Simulation summary

1. hexagonal NbSi2: PET-OMat-S (machine-learned potential) bulk modulus 171 GPa; vs measured: bulk modulus 191.5 GPa (single crystal, resonant ultrasound spectroscopy)